First-principles data

Crystal; Symmetry; Case; measured; Theory; Volume per atom [Å³/atom]
USnS; P4/nmm; -; -; MACE-MPA-0 (machine-learned potential); 22.7
Pb3Sn2SSe4; R3m; under biaxial strain of -3% in the (0001) plane; -; r2SCAN meta-GGA; 27.2
ScNbZn4; F-43m; -; -; r2SCAN meta-GGA; 15.7
CaCdPH; P63mc; -; -; r2SCAN-L; 19.0
In3Al2AsSb4; Imm2; -; -; r2SCAN+D3(BJ); 30.9
Mn8Zn; I4/mmm; -; -; PET-OMat-S (machine-learned potential); 11.5
NaYbO2; R-3m; -; -; HSE06 hybrid DFT; 13.1
Hf3Ti3CoSb2; P-62m; -; -; DFT-LDA; 18.1
molybdenum antimonide; Im-3m; -1% uniaxial deformation along [001]; -; r2SCAN meta-GGA; 22.2
Cd4HgZnTe6; P3m1; -; -; PET-OMAD-S (machine-learned potential); 33.3
Sc4C3; I-43d; -; -; SevenNet-l3i5 (machine-learned potential); 13.5
palladium ditelluride; Pa-3; -; PdTe2 (P-3m1): volume 23.90 Å³/atom (113 K, diffraction); PET-MAD-S 1.6 (machine-learned potential); 25.3
Ba2MgAgAl4; C2/m; -0.8% uniaxial strain along [010]; -; DFT (PBEsol); 27.3
alpha-aluminum; -; -; volume 16.60 Å³/atom (diffraction); r2SCAN meta-GGA; 15.9
La2ZnPtO6; C2/m; -; -; MACE-MPA-0 (machine-learned potential); 13.0
ordered Ta0.5Nb0.5Sn2; I422; -; -; r2SCAN meta-GGA; 22.4
Sr4N2FBr; R-3m; -; -; PET-MAD-S 1.6 (machine-learned potential); 21.8
Ag2Ta2Se5S; Cm; -2% uniaxial deformation along [010]; -; PET-OMAD-S (machine-learned potential); 19.9
Lu6In2O; Fm-3m; under biaxial strain of +2% in the (001) plane; -; PET-MAD-S 1.6 (machine-learned potential); 23.3
C7H3ClN2O2; P-1; +2.25% biaxial strain in the (001) plane; unstrained C7H3ClN2O2 (P-1): volume 12.91 Å³/atom (294 K, diffraction); r2SCAN+D3(BJ); 12.6
KLuO2; P6_3/mmc; under 10 GPa; -; PBEsol+D3(BJ); 13.4
Ta3Sb4; I4/mmm; -; -; r2SCAN meta-GGA; 20.8
Ti4Co2AgIn4; P2/m; -; -; DFT (PBEsol); 17.1
CsNaInBi; R3m; -; -; DFT (PBEsol); 40.5